First-principles data

[r2SCAN+rVV10] InSbSeTe2 in No. 12 (remark: doubtful: the gap is so narrow that the bands may be crossed or inverted): computed smallest direct gap = 0.131 eV
[LDA] Ga2AlTe3 in No. 12: computed smallest direct gap = 1.178 eV
[DD-r2SCANH] Hf2TiSiO8 in I-4m2, at 3 GPa: computed smallest direct gap = 6.603 eV
[r²SCAN] InBiTa2O8 in No. 2, -1.6% biaxial strain in the (001) plane: computed smallest direct gap = 3.656 eV
[GFN1-xTB (tight binding)] LiAg3I4 in No. 121: computed smallest direct gap = 2.917 eV
[TASK] monoclinic Cu2GeS3, +1.5% biaxial strain in the (001) plane, other dimensions held: computed smallest direct gap = 0.621 eV [experiment: unstrained Cu2GeS3 (Cc): band gap = 1.59 eV (exciton photoluminescence)]
[PBEsol+D3(BJ)] Sb2SO6 in No. 15, -2.25% biaxial strain in the (010) plane, other dimensions held: computed smallest direct gap = 3.059 eV
[PBEsol] BaSn2Te3 in No. 164, on the lattice of SrSn2Te3: computed smallest direct gap = 0.572 eV